{"formula": "C6Al2Cl10N2Te4", "sg": "P-1, no. 2", "xc": "PET-MAD-S 1.6+D3(BJ) (machine-learned potential)", "bulk modulus [GPa]": 11}
{"formula": "Li4Ag3", "sg": "I4/mmm, no. 139", "xc": "OFR2", "remark": "doubtful: it includes the strain energy of another functional's geometry", "energy of formation [eV/atom]": -0.1}
{"formula": "C10H18Br2N4S2Sn", "sg": "P-1, no. 2", "case": "-2.4% [010] uniaxial strain", "xc": "r²SCAN+D3(BJ)", "remark": "doubtful: the cells may differ in a second way, such as a distortion that only some of them made, so their differences needn't come from the stated change", "lattice constant a [Å]": 6.972, "lattice constant c [Å]": 8.671, "density [g/cm³]": 2.196, "shortest distance from Br to its first shell of neighbours [Å]": 2.386, "longest distance from Br to its first shell of neighbours [Å]": 2.386, "mean transverse strain [%]": 0.299, "experiment": "C10H18Br2N4S2Sn (P-1): a = 8.641, b = 7.236, c = 7.337 Å (293 K, X-ray diffraction, on the paper's own axes)"}
{"formula": "BaMnOsO6", "sg": "P312", "case": "spins up-up-down", "xc": "HSE06", "largest spin moment on one atom [μB]": 2.582}
{"formula": "Ti3Si5C8", "sg": "P3m1, no. 156", "xc": "SCAN", "remark": "doubtful: the smearing may have much effect on the result", "hole mass (harmonic mean over directions) [m_e]": 0.726}
{"formula": "YAg", "sg": "Cmcm, no. 63", "xc": "PBEsol+SOC", "density of states within about 0.2 eV of the Fermi level [states/eV per atom]": 0.905, "mean Fermi velocity [10⁵ m/s]": 3.074}
{"formula": "AgCu3", "sg": "C2/m", "case": "-1.2% biaxial strain in the (001) plane", "xc": "PBEsol", "density of states within about 0.2 eV of the Fermi level [states/eV per atom]": 0.279, "mean Fermi velocity [10⁵ m/s]": 10.48, "energy relative to the unstrained cell [meV/atom]": 1.774, "mean in-plane stress, positive in tension [GPa]": -1.896}
{"formula": "Zn2Si2P3Sb", "sg": "C2, no. 5", "xc": "HSE06", "calculated band gap [eV]": 1.5}